Computed values

EAM (force field) predicts that Ni₆WTa [No. 187] has a c11 of 198.5 GPa, a c12 of 337.2 GPa, a c13 of 117.3 GPa, a c33 of 341.4 GPa and a c44 of 40.01 GPa.
rigid-ion Morse (force field) predicts that ordered Zr₀.₇₅Ti₀.₂₅O₂ [No. 38] (at 8 GPa) (remark: doubtful) has an atomic volume of 10.5 Å³/atom.
MACE-MPA-0 (machine-learned potential) gives SnCdZnO3 [Imm2] (remark: without LO-TO splitting) a highest-frequency Γ mode without LO–TO splitting of 409 cm-1.
r²SCAN predicts that Ti₂BiLiO₆ [No. 146] (+2% biaxial strain parallel to (0001)) (remark: doubtful) has a reciprocal of the direction-averaged inverse hole effective mass of 2.542 m₀.
PET-OMAD-S (machine-learned potential) gives AlGa₂N₃ [No. 156] ((11-20) in-plane biaxial strain of +2%, no out-of-plane cell relaxation) a total energy per atom referenced to zero strain of 11.85 meV atom⁻¹ and an average in-plane stress (tensile positive) of 8.233 GPa.
As measured, Bi2O3 (P21/c) has a formation enthalpy of -578 kJ/mol (298 K). SCAN gives epsilon-Bi₂O₃ [No. 56] (remark: doubtful: it includes the strain energy of another functional's geometry) a formation energy of -1.21 eV per atom.
Measurements on unstrained Fe0.3333Co0.3333Ni0.3333 (alloy, Fm-3m) find a saturation moment per atom of 1.7 μB (5 K, SQUID magnetometry). PBE gives NiCoFe [No. 10] (uniaxial strain ∥ [001]: -1.6%) a net magnetization of 1.63 Bohr magnetons per atom.
SevenNet-0 (machine-learned potential) gives Ni₃PtGe₂Si₂ [No. 6] ((001) in-plane biaxial strain of +4.5%, no out-of-plane cell relaxation) a total energy per atom referenced to zero strain of 49.73 meV atom⁻¹ and an average in-plane stress (tensile positive) of 11.68 GPa.
PBE+U gives ordered Hg₀.₅Zn₀.₅S [No. 156] (-3.6% biaxial strain parallel to (0001)) a calculated VBM–CBM gap of 0.25 eV.
PET-MAD-S 1.6+D3(BJ) (machine-learned potential) predicts that ordered W₀.₅Mo₀.₅S₂ [No. 187] has an atomic volume of 17.9 Å³/atom.
r²SCAN gives Ga₂AlYN₄ [No. 82] (uniaxial strain ∥ [001]: +0.8%) a reciprocal of the direction-averaged inverse hole effective mass of 1.774 m₀, a total energy per atom referenced to zero strain of 0.200 meV atom⁻¹ and a tension-positive uniaxial stress of 0.683 GPa.
LDA gives V₂NbHfO₈ [No. 12] (ISPIN = 1) (remark: doubtful) a mean density of states in a window of roughly ±0.4 eV centred on EF of 0.791 states/eV per atom.